{"formula": "Ru4Fe5Si3", "sg": "Imm2", "xc": "PBEsol", "E_form [eV per atom]": -0.35}
{"formula": "AlCdSbS", "sg": "R3m", "xc": "RPA@r²SCAN", "E_form [eV per atom]": -0.63}
{"formula": "ordered BeSn0.5Si0.5P0.5As1.5", "sg": "P1", "xc": "PBEsol", "E_form [eV per atom]": -0.20}
{"formula": "Sc6PSb5", "sg": "C2/m", "xc": "PET-MAD-S 1.6 (machine-learned potential)", "E_form [eV per atom]": -1.20}
{"formula": "Ag4Cu4Rh", "sg": "I4/mmm", "xc": "r2SCAN", "E_form [eV per atom]": 0.15}
{"formula": "InCaI3", "sg": "R3m", "xc": "rVV10", "E_form [eV per atom]": -1.40}
{"formula": "chalcopyrite zinc tin antimonide", "xc": "HSE06", "E_form [eV per atom]": -0.12}
{"formula": "CdAgCuSiSe2Te2", "sg": "Ama2", "xc": "HSE06", "E_form [eV per atom]": -0.37}
{"formula": "MnVSe5", "sg": "P2_1/m", "xc": "rVV10", "E_form [eV per atom]": -0.43}
{"formula": "Al2B5N4P3", "sg": "R3m", "xc": "SOGGA", "remark": "doubtful: it includes the strain energy of another functional's geometry", "E_form [eV per atom]": -0.48}
{"formula": "WAs2", "sg": "C2/m", "xc": "SCAN+rVV10", "remark": "doubtful: it includes the strain energy of another functional's geometry", "E_form [eV per atom]": 0.54}
{"formula": "Sn8Si7C", "sg": "R3m", "xc": "PET-OMat-S (machine-learned potential)", "E_form [eV per atom]": 0.32}
{"formula": "Sc4Sb2PSe", "sg": "P4/mmm", "xc": "r2SCAN", "E_form [eV per atom]": -1.40}
{"formula": "TlRbF2", "sg": "Amm2", "xc": "LDA", "E_form [eV per atom]": -2.26}
{"formula": "Sr2NiPtO6", "sg": "P-3m1", "xc": "mBEEF", "E_form [eV per atom]": -1.84}
{"formula": "zirconium ditelluride (ZrTe2)", "sg": "Pa-3", "measured": "ZrTe2 (P-3m1): formation enthalpy = -294.1 kJ/mol (powder, 298.15 K, fluorine combustion calorimetry)", "xc": "vdW-DF3-opt1", "remark": "doubtful: it includes the strain energy of another functional's geometry", "E_form [eV per atom]": -0.64}
{"formula": "PdRh", "sg": "I4_1/amd", "xc": "r2SCAN", "E_form [eV per atom]": 0.09}
{"formula": "Sn2CuAu2Co", "sg": "C2/m", "xc": "SOGGA", "remark": "doubtful: it includes the strain energy of another functional's geometry", "E_form [eV per atom]": -0.08}
{"formula": "ordered Ta0.625Nb0.375", "sg": "P4/mmm", "xc": "PET-OMAD-S (machine-learned potential)", "E_form [eV per atom]": 0.00}
{"formula": "niobium carbide (NbC)", "sg": "P-6m2", "measured": "NbC (cubic, Fm-3m): formation enthalpy = -33.6 kcal/mol", "xc": "PET-MAD-S 1.6 (machine-learned potential)", "E_form [eV per atom]": -0.34}
{"formula": "AuRh2", "sg": "P-3m1", "xc": "vdW-DF2", "remark": "doubtful: it includes the strain energy of another functional's geometry", "E_form [eV per atom]": 0.37}
{"formula": "MnCaCl4", "sg": "P2/m", "xc": "r2SCAN", "remark": "doubtful: it includes the strain energy of another functional's geometry", "E_form [eV per atom]": -2.14}
{"formula": "Pd2Co5W", "sg": "Fmmm", "xc": "MACE-MPA-0 (machine-learned potential)", "E_form [eV per atom]": 0.10}
{"formula": "WHf2In4O12", "sg": "P1", "xc": "PBEsol", "E_form [eV per atom]": -2.24}